{"compound": "MoP (11-20)", "space_group": "P-6m2, #187", "system": "6.5-Å-thick slab", "method": "LDA", "workfunction [eV]": 4.97}
{"compound": "NbTa2Ge3Si3 (001)", "space_group": "C2, #5", "system": "13.4-Å-thick slab", "method": "PBE", "workfunction [eV]": 4.31}
{"compound": "Rh2YGe2 (100)", "space_group": "I4/mmm, #139", "system": "8.2-Å-thick slab", "method": "PBEsol", "workfunction [eV]": 4.27}
{"compound": "Ir3V (100)", "space_group": "I4/mmm, #139", "system": "7.6-Å-thick slab", "method": "PBEsol", "workfunction [eV]": 5.09}
{"compound": "Hf4N3 (100)", "space_group": "I4/mmm, #139", "system": "9.1-Å-thick slab", "method": "PBE", "workfunction [eV]": 2.93}
{"compound": "CrCuS2 (11-20)", "space_group": "R3m, #160", "system": "6.9-Å-thick slab", "method": "PBE", "workfunction [eV]": 4.67}
{"compound": "dhcp Co (0001)", "system": "13.9-Å-thick slab", "experimental value": "Co (hcp, P63/mmc): work function 5.1 eV ((0001) face, 300 K, photoemission)", "method": "AM05", "workfunction [eV]": 4.74}
{"compound": "Sn5Li2 (100)", "space_group": "P4/mbm, #127", "system": "15.3-Å-thick slab", "method": "PBEsol", "workfunction [eV]": 3.79}
{"compound": "NiFeB2 (010)", "space_group": "Pmc21, #26", "system": "11.7-Å-thick slab", "method": "PBE", "remark": "doubtful", "workfunction [eV]": 5.06}
{"compound": "CoNi2", "space_group": "C2/m", "system": "(100) surface, 6.0 Å film", "method": "PBEsol", "workfunction [eV]": 5.16}
{"compound": "NbTiC2 (10-10)", "space_group": "R-3m, #166", "system": "3.6-Å-thick slab", "method": "PBEsol", "workfunction [eV]": 3.66}
{"compound": "SnNa3", "system": "thin film exposing the (100) face, ≈10 Å thick, Na → Cd substitution at the outermost Na sites", "method": "r2SCAN+D3(BJ)+SOC", "workfunction [eV]": 3.26}